DFT results

[r2SCAN+rVV10] RbFeSe2 (C2/c): volume per atom = 29.0 Å3/atom
[r2SCAN+rVV10] Na2(NO3)Br (Pnma): volume per atom = 16.1 Å3/atom
[r2SCAN meta-GGA] Rb3LuGe3O9 (P1): volume per atom = 17.0 Å3/atom
[DFT (PBEsol)] LuFe2Si2 (I4/mmm): volume per atom = 14.0 Å3/atom
[DFT (PBEsol)] Pd2GaSi (Fm-3m): volume per atom = 14.1 Å3/atom
[r2SCAN+U] Li2CdMnF6 (R3): volume per atom = 11.3 Å3/atom
[rev-vdW-DF2] SbSF (Pnma): volume per atom = 22.0 Å3/atom
[r2SCAN meta-GGA] Zr2RuSi2 (C2/m): volume per atom = 16.9 Å3/atom
[r2SCAN meta-GGA] PtCuAl2 (Fm-3m): volume per atom = 13.7 Å3/atom
[r2SCAN meta-GGA] Ga3PTe3 (C2221): volume per atom = 27.9 Å3/atom
[r2SCAN+D4] Ge2ON2 (Cmc21): volume per atom = 13.6 Å3/atom; vs measured: volume 13.68 Å³/atom (diffraction)
[r2SCAN+rVV10] La2Os2I (P63/mmc): volume per atom = 28.6 Å3/atom